{"formula": "ZnSiN2", "sg": "R-3m, #166", "case": "P = 6 GPa", "xc": "DFT-PBEsol", "remark": "without LO-TO splitting", "ω_max(Γ) [cm^-1]": 743}
{"formula": "ordered In0.2Al0.8Sb0.4P0.6", "sg": "Cm, #8", "xc": "DFT-PBEsol", "formation energy per atom [eV atom⁻¹]": -0.30}
{"formula": "ordered In0.375Ga0.625P0.25As0.75", "sg": "R3m, #160", "case": "-0.8% (0001) biaxial strain", "xc": "DFT-PBEsol", "V/N [Å^3/atom]": 23.7}
{"formula": "Y2TiMoO8", "sg": "I-4, #82", "xc": "DFT-PBEsol", "V/N [Å^3/atom]": 11.9}
{"formula": "In3GaTeS3", "sg": "Pm", "xc": "DFT-r2SCAN", "minimum first-shell coordination distance d_min of Ga [angstrom]": 2.327, "d_max from Ga to its first coordination shell [angstrom]": 2.702}
{"formula": "Li3Ga", "sg": "Fm-3m, #225", "case": "P = 3 GPa", "xc": "AM05", "remark": "without LO-TO splitting", "ω_max(Γ) [cm^-1]": 446}
{"formula": "LaScCS", "sg": "R3m, #160", "xc": "DFT-r2SCAN", "hole eff. mass (directional harmonic avg.) [mₑ]": 0.483}
{"formula": "Pd", "xc": "DFT-PBEsol", "density of states within about 0.2 eV of the Fermi energy [states/eV per atom]": 2.200, "average Fermi velocity [10⁵ m/s]": 2.977, "unscreened plasma energy averaged over polarisation directions [eV]": 7.488, "⟨ρλ⟩ (orientational average) [10⁻¹⁶ Ω m²]": 4.048, "lab value": "plasma energy 6.5 eV (crystalline, Drude range up to 0.16 eV, damping 0.16 eV, optical)"}
{"formula": "NiAuTe", "sg": "F-43m, #216", "xc": "DFT-PBEsol", "Debye characteristic temperature from elastic data [K]": 133.8}
{"formula": "Rb2HfCl2I4", "sg": "C2/m", "case": "+0.5% uniaxial strain along [100]", "xc": "DFT-HSE06", "remark": "without LO-TO splitting", "ω_max(Γ) [cm^-1]": 289}
{"formula": "W4Ag", "sg": "I4/m, #87", "xc": "PET-OMAD-S (machine-learned potential)", "elastic modulus C44 [GPa]": 121.3, "Poisson's ratio νH in the Hill approximation": 0.357, "longitudinal sound velocity vl (polycrystalline) [km/s]": 4.544, "polycrystalline transverse sound velocity [km/s]": 2.143, "Debye characteristic temperature from elastic data [K]": 285.2}
{"formula": "TiNb2Ta2N5", "sg": "P3m1, #156", "xc": "LDA (VWN)", "density of states within about 0.2 eV of the Fermi energy [states/eV per atom]": 0.301}
{"formula": "ScCo2Cd", "sg": "C2/m, #12", "xc": "r2SCAN+rVV10", "V/N [Å^3/atom]": 15.0}
{"formula": "KZn4P3", "sg": "R-3m", "xc": "DFT-r2SCAN", "calculated direct band gap [eV]": 1.014}
{"formula": "MoGe", "sg": "Cmcm, #63", "case": "in the MoSi lattice", "xc": "DFT-PBEsol", "electron-phonon mass enhancement parameter λ": 0.322, "electron mean free path at 300 K [nm]": 6.718}
{"formula": "CdSnGe2P4", "sg": "I-4, #82", "xc": "DFT-HSE06", "density of states within about 0.2 eV of the Fermi energy [states/eV per atom]": 0.248}
{"formula": "KGeSb", "sg": "P6_3mc, #186", "xc": "PBEsol+D3", "V/N [Å^3/atom]": 30.5}
{"formula": "ordered Cs0.25K0.25Rb0.5AgTe", "sg": "I4mm, #107", "xc": "DFT-PBEsol", "calculated direct band gap [eV]": 0.766}
{"formula": "TaCoIr2", "sg": "I-4m2, #119", "xc": "DFT-HSE06", "remark": "without LO-TO splitting", "ω_max(Γ) [cm^-1]": 203}
{"formula": "TiCr2Mn", "sg": "F-43m", "xc": "BEEF-vdW", "formation energy per atom [eV atom⁻¹]": -0.07}
{"formula": "WMoS2Se2", "sg": "P-6m2", "xc": "SCAN", "calculated E_gap [eV]": 0.90, "lab value": "WMoS2Se2 (alloy, P63/mmc): optical gap 1.74 eV (nanostructure, UV-Vis absorbance)"}
{"formula": "tetragonal zircon BiVO4", "sg": "I41/amd", "xc": "vdW-DF-cx", "V/N [Å^3/atom]": 14.7, "lab value": "volume 14.63 Å³/atom (diffraction)"}
{"formula": "CuAlCl4", "sg": "I-4, #82", "xc": "PET-OMAD-S (machine-learned potential)", "V/N [Å^3/atom]": 24.6, "lab value": "CuAlCl4 (Pna21): volume 25.06 Å³/atom (293 K, diffraction)"}
{"formula": "BeAg2TiS4", "sg": "I-42m", "xc": "DFT-r2SCAN", "remark": "without LO-TO splitting", "ω_max(Γ) [cm^-1]": 475}
{"formula": "TiO2-II", "sg": "Pbcn, #60", "case": "-1.5% (001) biaxial strain", "xc": "DFT-PBEsol", "remark": "without LO-TO splitting", "ω_max(Γ) [cm^-1]": 825, "lab value": "unstrained TiO2 (rutile, P42/mnm): highest zone-centre phonon 826 cm⁻¹ (Raman-active B2g mode)"}
{"formula": "In3NPAs", "sg": "P3m1", "case": "at 2 GPa", "xc": "DFT-HSE06", "density of states within about 0.2 eV of the Fermi energy [states/eV per atom]": 0.075}
{"formula": "HfNi2Ga", "sg": "Fm-3m", "xc": "DFT-PBEsol", "bulk resistivity at room temperature [micro-ohm cm]": 61.7}
{"formula": "InGaSb2", "sg": "R3m", "xc": "r2SCAN+D3(BJ)-ATM", "calculated E_gap [eV]": 0.00, "lab value": "Ga0.5In0.5Sb (alloy, F-43m): band gap 0.34 eV"}
{"formula": "GeC", "sg": "Iba2, #45", "xc": "optB88-vdW", "calculated E_gap [eV]": 0.17}
{"formula": "FeNiP", "sg": "P-62m", "xc": "SevenNet-l3i5 (machine-learned potential)", "V/N [Å^3/atom]": 10.9}
{"formula": "tetragonal KNbO3", "case": "uniaxial strain ε = -4.5% along [001]", "xc": "DD-RSH-CAM", "calculated E_gap [eV]": 3.64}
{"formula": "IrAl2", "sg": "P-62m", "xc": "DFT-HSE06", "formation energy per atom [eV atom⁻¹]": -0.92}